PET-MAD-S 1.6 (machine-learned potential) run on Pb₃CdS₄ (R3̄m) finished: formation energy from the elements = -0.71 eV atom⁻¹
PBEsol+U run on Fr₂MoOI₅ (I4mm), uniaxial [110] strain of -4.5%, laterally clamped (remark: not the ground state) finished: highest spin magnetic moment among all atomic sites = 1.045 μB
DFT (PBEsol) run on BaPtZn (P6₃/mmc) finished: frequency of the lowest Γ-point optical mode (negative values denote imaginary frequencies) = 49.20 cm⁻¹
r2SCAN+SOC run on InGa₂N₂As (P3m1), (101̄0) in-plane biaxial strain of +1.2% finished: N(E) within ~0.2 eV of E_F = 0.086 states/eV per atom
r2SCAN meta-GGA run on La2Co2AlSi (P4mm) finished: calculated band gap E_g = 0.00 eV
DFT (PBEsol) run on Cu3Au-type Mn₃Ge finished: volume = 11.6 Å3/atom
PET-MAD-S 1.6 (machine-learned potential) run on HfZrO4 (I-4m2), +1.5% biaxial strain in the (001) plane finished: κ_l,avg (300 K) = 12.83 W/m-K, κ_L (⊥ c, 300 K) = 15.98 W/m-K, lattice thermal conductivity κ_L along c at 300 K = 6.511 W/m-K, mean κ_lat of the monoisotopic crystal at T = 300 K = 12.91 W/m-K
DFT (PBEsol) run on Mg4VO5 (I4/m) (remark: not the ground state) finished: magnetization M = 0.30 μB per atom
HISS run on Ti₂VAu (P4₂/mmc) finished: frequency of the lowest Γ-point optical mode (negative values denote imaginary frequencies) = -191.9 cm⁻¹
r2SCAN+SOC run on Rb₂AcBiS₄ (P2/m), under 4 GPa finished: calculated direct gap E_g,dir = 2.067 eV
HSE06 hybrid DFT run on ZrIn₃ (I4/mmm), biaxially strained by +2.4% in the (001) plane, cell otherwise fixed (remark: without LO-TO splitting) finished: top zone-centre optical mode = 163 cm⁻¹
DFT (PBEsol) run on B2AsBi (P-4m2) (remark: without LO-TO splitting) finished: top zone-centre optical mode = 633 cm⁻¹
DFT (PBEsol) run on CuZnHgBS₄ (I4̄) (remark: without LO-TO splitting) finished: top zone-centre optical mode = 644 cm⁻¹
r2SCAN+rVV10 run on Ti₂Mo₂Se₅Te₃ (P3m1), (0001) in-plane biaxial strain of +2% finished: frequency of the lowest Γ-point optical mode (negative values denote imaginary frequencies) = 13.55 cm⁻¹
r2SCAN+D3(BJ) run on wolframite-type MgMoO₄ (P2/c), under 4 GPa finished: frequency of the lowest Γ-point optical mode (negative values denote imaginary frequencies) = 124.5 cm⁻¹, average high-frequency dielectric constant = 4.557, polarization-averaged long-wavelength refractive index = 2.135; vs experimental value: MgMoO4 (C2/m) at ambient pressure: refractive index = 1.84 (powder, at 589 nm, greatest principal value, grain immersion in white light)
EAM (force field) run on Co₂Al₃ (P3̄m1) finished: Hill shear modulus = 23.09 GPa, Young's modulus (Voigt–Reuss–Hill average) = 63.97 GPa, elastic stiffness coefficient c11 = 126.9 GPa, elastic stiffness coefficient c12 = 95.16 GPa, elastic stiffness coefficient c13 = 64.93 GPa, elastic stiffness coefficient c33 = 135.5 GPa